Computed values

| Formula | Space group | System | Functional | Remark | Result | experimental value |
|---|---|---|---|---|---|---|
| C54 TiGe2 | Fddd, no. 70 | - | r²SCAN | doubtful: it includes the strain energy of another functional's geometry | enthalpy of formation -0.4 eV/atom | - |
| Au | - | neutral C interstitial, 27-atom cell, μ_i = μ_i(pure element) | rVV10 | doubtful: it includes the strain energy of another functional's geometry | formation energy E_f 4.6 eV | - |
| Mg2SnS3(010) slab | Immm, no. 71 | d_slab = 11.0 Å | r²SCAN | - | electron affinity χ 2.4 eV | - |
| Fe8PbSbAs2 | I4mm, no. 107 | - | GGA-PBE | - | net magnetization 1.5 μB/atom | - |
| Mo4Ag | Fmmm, no. 69 | - | DFT-LDA | - | density of states within about 0.2 eV of the Fermi energy 0.636 states/eV per atom | - |
| Ga6Te2SSe3 | - | sheet | HSEsol | - | computed band gap 2.5 eV | - |
| TiTaGe2Si2 | C2 | (100) surface, 8.5 Å film | PET-MAD-S 1.6 (machine-learned potential) | - | surface formation energy 1.8 J/m2 | - |
| BaAl2B2O7 | R32, no. 155 | - | PBE0+D3(BJ) | - | computed widest DOS gap near the Fermi level E_F 7.157 eV; computed HOMO-LUMO gap 7.157 eV | optical gap = 6.19 eV |
| Sn8Sb4Br3Cl | R-3m, no. 166 | - | DFT-LDA | - | enthalpy of formation -0.4 eV/atom | - |
| Al8P3As2Sb3 | P3m1 | neutral Al-on-P antisite (site 3 of 3), 48-atom cell, from the pure elements | GGA-PBE | - | formation energy E_f 3.5 eV | - |
| 1T-PtSe2 | - | neutral Li interstitial, 27-atom supercell at +2.4% (0001) epitaxial strain | GFN1-xTB (tight binding) | doubtful: it relaxed to a cell whose proportions differ from the given one's by over 8% | density of states within about 0.4 eV of the Fermi energy 0.400 states/eV per atom | - |
| H3OF | Pnma, no. 62 | atomically thin sheet, 2-layer slab | PBE+D3(BJ) | - | electron affinity χ 1.9 eV | - |